Calculated properties

Task: estimate the r2SCAN+rVV10 result for germanium substituting for carbon (site 3 of 3) in Cu₂C₃S₃ in No. 2 (sublattice concentration 1/12) (remark: doubtful: the average over energy may be far from the value at the Fermi level itself, and can even change the other way).
Answer: electronic DOS in a window of about ±0.4 eV centered on the Fermi energy 0.217 states/eV per atom

Task: estimate the HSE06 hybrid DFT result for chalcopyrite ZnSnP2 in I-42d.
Answer: theoretical largest Eg near the Fermi energy 1.726 eV and theoretical energy of the lowest unoccupied state relative to the highest occupied state 1.726 eV
Experimentally, it has a band gap of 1.6 eV (chalcopyrite).